First-principles data

Ni₂O₃S₃Y₂ (P4̄m2, No. 115) | CHGNet 0.3.0 (machine-learned potential) | volume 16.1 Å³ per atom
AsBrFeNi (P3m1, No. 156) | MACE-MPA-0 (machine-learned potential) | volume 18.8 Å³ per atom
CdHgH2F2 (Cmmm) | r²SCAN+rVV10 | density of states within about 0.2 eV of the Fermi level 0.162 states/eV per atom
AlCr₂O₄ (I4₁/amd, No. 141) | HSEsol | net magnetic moment 0.00 μB per atom
Al₂LaO₆Y (P3̄m1, No. 164) | MACE-MPA-0+D3(BJ) (machine-learned potential) (remark: without LO-TO splitting) | highest zone-center phonon frequency 851 cm⁻¹
C₄Ta₃Ti₃ (P3m1, No. 156) | GGA-PBEsol | density 9.721 g/cm³ | mean distance to the nearest neighbour 2.121 Å | lattice constant a 3.091 Å | lattice constant c 15.17 Å | mean distance from the Ta site to its first shell of neighbours 2.177 Å
C₅NbSi₄ (P3m1, No. 156) | PBE+D2 | density of states within about 0.2 eV of the Fermi level 0.339 states/eV per atom
ordered Sn₀.₅Ge₀.₅O₂ (Cmmm, No. 65) | rigid-ion Morse (force field) | shear modulus (Hill average) 136.7 GPa | Young's modulus (Hill average) 346.2 GPa | Poisson's ratio (Hill average) 0.267 | longitudinal speed of sound in a polycrystal 8.040 km/s | transverse speed of sound in a polycrystal 4.535 km/s | elastic Debye temperature 683.0 K
AsBInP (Pmm2, No. 25) | GGA-PBE | density 4.953 g/cm³ | mean distance to the nearest neighbour 2.223 Å | lattice constant a 3.627 Å | lattice constant b 3.740 Å | lattice constant c 5.721 Å | mean distance from the B site to its 4 nearest neighbours 2.139 Å
MnNbP (Pnma, No. 62) | GGA-PBE | lattice constant a 6.180 Å | lattice constant b 3.588 Å | lattice constant c 7.165 Å [experiment: a = 6.182, b = 3.557, c = 7.219 Å (single crystal, 293 K, single-crystal X-ray diffraction, on the paper's own axes)]
As₂K₂Ti (Ibam, No. 72) | GGA-PBE (remark: without LO-TO splitting) | highest zone-center phonon frequency 360 cm⁻¹
AlSb₃Sc₂ (P6̄m2, No. 187) | PW91 | theoretical band gap 0.00 eV